Calculated properties

Calculations on CdPbO3 (R-3) with LDA yield a volume of 13.7 A^3/atom.

With PBEsol, we obtain for VSiW (I4mm) a volume of 13.6 A^3/atom.

Calculations on PtAu5 (C2/m) (under 12 GPa pressure) with EAM (force field) yield a volume of 16.6 A^3/atom.

With PBEsol, we obtain for Ba2Zn2Al (Immm) a volume of 28.6 A^3/atom.

With r2SCAN-L, we obtain for CaPtN (P4_2/mmc) a volume of 17.0 A^3/atom.

Calculations on AlB2N3 (P3m1) (-0.5% uniaxial strain along [11-20]) with PBEsol yield a volume of 7.4 A^3/atom.

With HSE06, we obtain for Cr3Ge (Pm-3n) (-1% biaxial strain in the (001) plane) a volume of 11.3 A^3/atom.

With LDA, we obtain for Cs2SeF2BrCl3 (Fmm2) a volume of 26.1 A^3/atom.

With MACE-MPA-0 (machine-learned potential), we obtain for Pb5CdS5Se (P3m1) (+2% [0001] uniaxial strain) a volume of 26.8 A^3/atom.

With LDA, we obtain for AgBC4N4 (P-43m) (+2.25% uniaxial strain along [111]) a volume of 17.7 A^3/atom.

Calculations on Mo2SSeTe2 (P3m1) with rVV10 yield a volume of 23.0 A^3/atom.

With r²SCAN, we obtain for BaHgIn3 (I-4m2) a volume of 29.7 A^3/atom.

With PBEsol, we obtain for Zn2NH (R-3m) a volume of 9.8 A^3/atom.

Calculations on tetrataenite (NiFe) (-3% [100] uniaxial strain) with HSE06 yield a volume of 11.7 A^3/atom. In experiments on unstrained NiFe (P4/mmm), the volume is 11.49 Å³/atom (diffraction).

With HSE06, we obtain for Nb3WMo4 (P4/mmm) a volume of 16.2 A^3/atom.

Calculations on Pd2B (Pnnm) with HSE06 yield a volume of 12.6 A^3/atom. As measured, it has a volume of 12.47 Å³/atom (diffraction).

Calculations on chalcopyrite BeGeP2 with HSE06 yield a volume of 17.4 A^3/atom.

With PET-MAD-S 1.6 (machine-learned potential), we obtain for Ag2CdGeO4 (I-4) a volume of 15.0 A^3/atom.

With TPSS, we obtain for BaPdAgZn (R3m) a volume of 24.5 A^3/atom.

With HSE06, we obtain for PtCd2 (Fm-3m) a volume of 21.9 A^3/atom.

Calculations on KScSSe (P3m1) with HSE06 yield a volume of 26.9 A^3/atom.

Calculations on Ga2AlP3 (I-4m2) (+3% (001) biaxial strain) with PBEsol yield a volume of 20.8 A^3/atom.

With PET-OMat-S (machine-learned potential), we obtain for Cu2CdGeSe2Te2 (Fmm2) a volume of 26.6 A^3/atom.

With PBEsol, we obtain for FeIr3 (P4/mmm) (+0.75% biaxial strain in the (001) plane) a volume of 13.5 A^3/atom.